SnSi2 (space group I-4m2) by GGA-PBEsol => elastic constant C33 112.8 GPa, elastic constant C44 52.85 GPa, Poisson's ratio (Hill average) 0.245, Vickers hardness (empirical estimate) 6.524 GPa, longitudinal speed of sound in a polycrystal 5.684 km/s, transverse speed of sound in a polycrystal 3.302 km/s
WMo5C6 (space group Amm2, No. 38), -1.5% [001] uniaxial strain by TPSS => calculated band gap 0.00 eV
Janus SnSSe (space group P3m1, No. 156) by GW (G₀W₀@LDA) => calculated smallest direct gap 1.657 eV
AgHgPS3 (space group Cc, No. 9) by LDA => formation energy -0.26 eV/atom
moissanite-6H (SiC), (10-10)-plane biaxial strain: +2% by GGA-PBE => lattice constant c 15.48 Å, density 3.070 g/cm³, mean distance to the nearest neighbour 1.901 Å, shortest distance from C to its first shell of neighbours 1.900 Å, longest distance from C to its first shell of neighbours 1.936 Å, strain normal to the (10-10) plane -0.606 %; vs observed: unstrained SiC (6H, P63mc): a = 3.081, c = 15.17 Å (300 K); unstrained SiC (α (6H), P63mc): density = 3.2 g/cm³
Ti4Nb4Si5Ge3 (space group Pm, No. 6), +1.5% [100] uniaxial strain by GGA-PBE => density of states within about 0.4 eV of the Fermi level 0.550 states/eV per atom
Li3Pt (space group Fm-3m, No. 225) by GGA-PBEsol => lowest optical phonon at the zone centre (negative if imaginary) 202.9 cm⁻¹
ordered W0.8Mo0.2 (space group R-3m, No. 166), +2% equibiaxial strain in (0001), other strain components zero by PET-OMAD-S (machine-learned potential) => lowest optical phonon at the zone centre (negative if imaginary) 146.4 cm⁻¹
MgZn4S3Se2 (space group R3m, No. 160), +1.2% [1-100] uniaxial strain by PET-MAD-S 1.6 (machine-learned potential) => volume 21.6 Å³/atom
B2 W0.5Mo0.5 by PET-OMat-S (machine-learned potential) => energy relative to the Cmmm order -7.097 meV/atom
InAl3P2As2 (space group P3m1, No. 156) by HSE => calculated band gap 1.58 eV
TiCu (space group P-6m2) by SevenNet-l3i5 (machine-learned potential) => volume 14.9 Å³/atom; vs observed: TiCu (P4/mmm): volume = 14.08 Å³/atom (diffraction)
MnCoSb (space group F-43m, No. 216) by GGA-PBE => lattice constant a 11.62 Å
Mo2SSeTe2 (space group P-6m2), P-6m2 order with 14% unlike pairs by rev-vdW-DF2 => formation energy -0.50 eV/atom
Sb2Te3, two-dimensional structure by PET-OMat-S (machine-learned potential) => mean in-plane Young's modulus of the sheet 43.16 N/m
Mo3ReS5Se3 (space group P3m1, No. 156), (0001)-plane biaxial strain: -1.6% by PBE+D3(BJ) => lattice constant a 3.160 Å, lattice constant c 24.54 Å, density 6.817 g/cm³, mean distance to the nearest neighbour 2.424 Å, shortest distance from S to its first shell of neighbours 2.391 Å, longest distance from S to its first shell of neighbours 2.399 Å
ZnTe, (001)-plane biaxial strain: +1.5% by GGA-PBE => volume 29.9 Å³/atom; vs observed: unstrained ZnTe (F-43m): volume = 28.22 Å³/atom (diffraction)
TiMoS4 (space group P-6m2, No. 187), -1.5% [1-100] uniaxial strain by rev-vdW-DF2 (remark: doubtful) => density of states within about 0.2 eV of the Fermi level 0.176 states/eV per atom
TaMo (space group R-3m, No. 166), (0001)-plane biaxial strain: +3% by EAM (force field) => energy relative to the unstrained cell 34.71 meV/atom, mean in-plane stress, positive in tension 10.87 GPa
Zn6WTeN8 (space group Pm, No. 6) by GGA-PBEsol => volume 12.3 Å³/atom
WTi3Se5TeS2 (space group P3m1, No. 156), +1.5% shear deformation between [1-100] and [0001] by rVV10 => density of states within about 0.4 eV of the Fermi level 0.399 states/eV per atom, energy relative to the unstrained cell 0.096 meV/atom, shear stress 0.093 GPa
Pb2ZrTiO6 (space group Pmm2) by PET-OMAD-S+D3(BJ) (machine-learned potential) => volume 13.2 Å³/atom
Ru3O4 (space group Fd-3m, No. 227) by rSCAN => density of states within about 0.4 eV of the Fermi level 0.710 states/eV per atom, largest spin moment on one atom 1.095 μB
ordered Ga0.5Al0.5Sb (space group P-4m2, No. 115) by RPBE => bulk modulus 44 GPa